DFT results

When In3AlP2As2 (Pmm2, no. 25) is calculated with DFT-PBEsol, the calculated smallest valence-to-conduction band gap at the same k-point is 0.494 eV.
When the cesium platinum sulfide Cs2PtS2 (Immm, no. 71) is calculated with HSE06@PBE, the calculated smallest valence-to-conduction band gap at the same k-point is 2.704 eV.
In the lab, ZnS (zincblende, F-43m) shows a band gap of 3.8 eV (direct). We ran evGW0@PBEsol on zinc sulphide (ZnS) (P3m1, no. 156) and found that its calculated smallest valence-to-conduction band gap at the same k-point is 3.524 eV.
When the scandium gallium aluminum nitride Sc3GaAlN5 (R3m, no. 160) (+3% uniaxial deformation along [0001], cell otherwise fixed) is calculated with DFT-r2SCAN, the calculated smallest valence-to-conduction band gap at the same k-point is 2.810 eV.
When Cs4Au2PAs (Amm2, no. 38) is calculated with DFT-r2SCAN, the calculated smallest valence-to-conduction band gap at the same k-point is 1.175 eV.
When ordered Sn0.125Ge0.25Si0.625 (Pmm2, no. 25) (-1.2% biaxial strain parallel to (100)) is calculated with DFT-HSE06, the calculated smallest valence-to-conduction band gap at the same k-point is 0.745 eV.
When Ba4SiGeS4Se4 (Pm) (-0.75% uniaxial strain along [010]) is calculated with DFT-HSE06, the calculated smallest valence-to-conduction band gap at the same k-point is 3.161 eV.
We ran r²SCAN+SOC on Ag2ZnSiO4 (Pc, no. 7) (-3% biaxial strain parallel to (001)) and found that its calculated smallest valence-to-conduction band gap at the same k-point is 1.134 eV.
We ran PBEsol+U on ordered Mg0.75Zn0.25O (P3m1, no. 156) and found that its calculated smallest valence-to-conduction band gap at the same k-point is 2.504 eV.
When bismuth selenochloride (BiSeCl) (P6_3mc, no. 186) is calculated with HSE06@PBE, the calculated smallest valence-to-conduction band gap at the same k-point is 1.846 eV.
We ran SCAN0 on the hafnium tin sulfide HfSnS4 (P3m1, no. 156) (+3% [1-100] uniaxial strain) and found that its calculated smallest valence-to-conduction band gap at the same k-point is 3.574 eV.
When the copper gallium iodide CuGaI4 (I-4, no. 82) (external pressure of 0.5 GPa) is calculated with DFT-HSE06, the calculated smallest valence-to-conduction band gap at the same k-point is 3.127 eV.
We ran DFT-r2SCAN on CaHe2TiF6 (Fm-3m, no. 225) and found that its calculated smallest valence-to-conduction band gap at the same k-point is 5.379 eV.
We ran evGW0@r²SCAN on the strontium calcium silver antimonide SrCaAgSb (F-43m, no. 216) (remark: doubtful: the gap is so narrow that the bands may be crossed or inverted) and found that its calculated smallest valence-to-conduction band gap at the same k-point is 0.097 eV.
When MgAg2SiTe4 (I-42m, no. 121) (-3% biaxial strain parallel to (100)) is calculated with DFT-PBEsol, the calculated smallest valence-to-conduction band gap at the same k-point is 0.474 eV.
As measured, unstrained Ba2ScSbO6 (Fm-3m) has a band gap of 4.2 eV (powder, diffuse reflectance). When Ba2ScSbO6 (Fm-3m) (+0.75% biaxial strain in the (001) plane) is calculated with SCAN, the calculated smallest valence-to-conduction band gap at the same k-point is 4.041 eV.
When Ca2MgPAs (Cmc2_1, no. 36) is calculated with DFT-PBEsol, the calculated smallest valence-to-conduction band gap at the same k-point is 1.455 eV.
When the Li-Ti-Pd-Ga compound LiTiPdGa (F-43m, no. 216) is calculated with PBE0, the calculated smallest valence-to-conduction band gap at the same k-point is 2.281 eV.
When Rb4HClBr2 (P2/m, no. 10) is calculated with r²SCAN+rVV10, the calculated smallest valence-to-conduction band gap at the same k-point is 4.196 eV.
When Sr2AlO3H (I4mm, no. 107) is calculated with DFT-HSE06, the calculated smallest valence-to-conduction band gap at the same k-point is 5.945 eV.
We ran DFT-HSE06 on Cs2FeCdC6N6 (Fm-3m, no. 225) (external pressure of 2 GPa) and found that its calculated smallest valence-to-conduction band gap at the same k-point is 6.008 eV.
When BaZnOSe (P3m1, no. 156) is calculated with DFT-HSE06, the calculated smallest valence-to-conduction band gap at the same k-point is 2.967 eV and the orientationally averaged effective hole mass (harmonic average) is 0.392 mₑ.
When the potassium lanthanum barium fluoride KLaBaF6 (P-6, no. 174) (same cell size and shape as KLaPbF6) is calculated with RS-DDH, the calculated smallest valence-to-conduction band gap at the same k-point is 11.62 eV.
When alpha-carbon monoxide (P2_13, no. 198) is calculated with RS-DDH, the calculated smallest valence-to-conduction band gap at the same k-point is 12.09 eV.